Calculated properties

Ag$_2$Na$_3$F$_4$Br (Cm) by DFT-r2SCAN => highest Γ-point phonon frequency of the simulation cell 320.0 cm⁻¹
In4GaAs4Sb (I-4m2), +1.5% biaxial strain in the (001) plane, other dimensions held by PBE0 => calculated E$_g$ 0.43 eV
YVSe4 (I41/amd) by DFT-PBEsol => G$_{VRH}$ 15.94 GPa, VRH Young's modulus 43.35 GPa, elastic tensor component C$_{11}$ 95.26 GPa, elastic tensor component C$_{12}$ 17.09 GPa, elastic tensor component C$_{13}$ 34.29 GPa
GaPO$_4$ (I-4) by HSEsol => calculated E$_g$ 6.69 eV; vs experimental value: GaPO4 (P3121): band gap = 7.1 eV
ZnRh2Pt (I4/mmm) by DFT-HSE06 (remark: doubtful: it includes the strain energy of another functional's geometry) => E$_f$ -0.29 eV/atom
Sn2PtSSe5 (P3m1), at 2 GPa by r2SCAN+rVV10 => lattice parameter along the a axis 3.740 Å, c 16.87 Å, density 6.983 g/cc, ⟨d$_{NN}$⟩ 2.609 Å, smallest first-neighbour distance of platinum 2.443 Å, longest Pt bond length in the first coordination shell 2.499 Å
Ca4Zn3HgAs4 (P1) by PET-MAD-S 1.6+D3(BJ) (machine-learned potential) => G$_{VRH}$ 25.75 GPa, VRH Young's modulus 66.63 GPa, highest Γ-point phonon frequency of the simulation cell 227.0 cm⁻¹, mixing energy relative to CaZnAs and CaHgAs in the C2/m structure -12.66 meV/atom, Voigt-Reuss-Hill Poisson ratio ν$_{VRH}$ 0.294, longitudinal sound speed in the polycrystalline material 4.131 km s⁻¹
InSb by B3PW91 => calculated E$_g$ 0.51 eV; vs experimental value: band gap = 0.18 eV (zincblende, 298 K)
CdMgSrN$_2$ (I4mm) by DFT-r2SCAN (remark: without LO-TO splitting) => ω$_{max}$(Γ) 651 cm⁻¹
NbAlO$_4$ (F-43m) by DFT-r2SCAN => lowest optical phonon frequency at Γ (imaginary shown as negative) 42.76 cm⁻¹
Ba3CoN2O (P4/mmm) by DFT-HSE06 => lowest optical phonon frequency at Γ (imaginary shown as negative) 23.42 cm⁻¹
Ge$_3$Si$_3$C$_2$ (Pmm2), at 4.5 GPa by SevenNet-0 (machine-learned potential) (remark: doubtful: it relaxed to a cell whose proportions differ from the given one's by over 8%) => volume 15.2 Å³ per atom
ilmenite-type ZnGeO$_3$, -2.4% biaxial strain in the (0001) plane by DFT-r2SCAN => strain component in the direction normal to (0001) 1.836 %
La2CrMoO8 (C2) by MACE-MPA-0 (machine-learned potential) (remark: doubtful: the cell and its end members may not have kept one structure) => mixing energy relative to LaMoO$_4$ and LaCrO$_4$ in the C2/c structure -25.97 meV/atom
Nb3Cr (P4/mmm) by DFT-HSE06 => calculated E$_g$ 0.00 eV
NaAg2ScCl6 (R-3), -1% uniaxial strain along [1-100] by DD-r2SCANH => calculated direct band gap 6.141 eV
SiGe (P-6m2) by DFT (LDA) => volume 20.8 Å³ per atom
W$_4$GaInCu$_2$O$_{16}$ (C2) by DFT-HSE06 => density 7.896 g/cc, ⟨d$_{NN}$⟩ 1.867 Å, lattice parameter along the a axis 9.528 Å, lattice parameter b 11.67 Å, c 4.929 Å, lattice angle β of the conventional cell 91.02 deg
TaAg$_3$SSe$_3$ (R3m) by r2SCAN+D3(BJ)-ATM+SOC => directionally averaged hole effective mass (harmonic mean) 0.647 m0
Al2BP3 (I-4m2), +2.25% shear strain between [001] and [110] by DFT-PBEsol => E(ε) − E(0) 1.868 meV/atom, stress in shear 1.544 GPa
trigonal RbScGeCl6 (P312), -1.5% isotropic strain within the (10-10) plane by DFT-HSE06 => volume 31.7 Å³ per atom
RbAsH$_2$ (Cm), on the lattice of CsAsH2 by DFT-PBEsol (remark: without LO-TO splitting) => ω$_{max}$(Γ) 2055 cm⁻¹
Ga$_2$Al$_2$LuN$_5$ (R3m) by SevenNet-l3i5 (machine-learned potential) (remark: doubtful: the cell is unstable against strain in DFT) => elastic tensor component C$_{44}$ 15.14 GPa, Voigt-Reuss-Hill Poisson ratio ν$_{VRH}$ 0.370
SnTiSr$_2$O$_6$ (I4/m) by DFT (LDA) (remark: doubtful: the cell and its end members may not have kept one structure) => mixing energy relative to SrTiO$_3$ and SrSnO$_3$ in the I4/mcm structure 4.600 meV/atom